In experiments on unstrained SrSe (Fm-3m), the smallest direct gap is 4.47 eV (single crystal, optical spectra). GW (G0W0 from LDA) gives strontium selenide (SrSe) in Fm-3m (on the lattice of BaSe) a calculated smallest direct gap of 3.286 eV. HSE06 predicts that As2Be2Ca in P-3m1 has a calculated smallest direct gap of 2.143 eV. As measured, MgO (rock-salt, Fm-3m) has a band gap of 8.0 eV (approximate value). M08-HX predicts that MgO in P3m1 has a calculated smallest direct gap of 8.060 eV. HSE06 gives MgSe2TeZn2 in Imm2 a calculated smallest direct gap of 2.151 eV.